When Zr8Rh (I4/mmm) is calculated with PBEsol, the mean atomic volume is 20.8 Å³/atom.

We ran r2SCAN on Nb$_{2}$TiGe$_{6}$ (C222, no. 21) and found that its density of states within about 0.4 eV of the Fermi energy is 0.306 states/eV per atom, its Hill shear modulus is 114.8 GPa, its Hill-averaged Young's modulus is 272.8 GPa, its ν$_{H}$ is 0.188, its longitudinal sound speed in the polycrystalline material is 6.226 km s⁻¹ and its polycrystalline shear wave velocity is 3.858 km s⁻¹.

When Cr substituting for Zn in stannite Cu2ZnSiTe4 (I-42m) (1 in 4) is calculated with r2SCAN, the net spin magnetisation per cell is 4 μ_B and the largest local spin magnetic moment μ$_{spin}$ is 3.905 μ_B.

When DyIr₂Si₂ (#139) is calculated with HSE06, the density of states within about 0.2 eV of the Fermi energy is 0.247 states/eV per atom, the spin polarization P close to the Fermi level is 4.15 % and the largest local spin magnetic moment μ$_{spin}$ is 5.043 μ_B. As measured, it has an ordered moment of 10 μB (for Dy, neutron diffraction and Mössbauer study).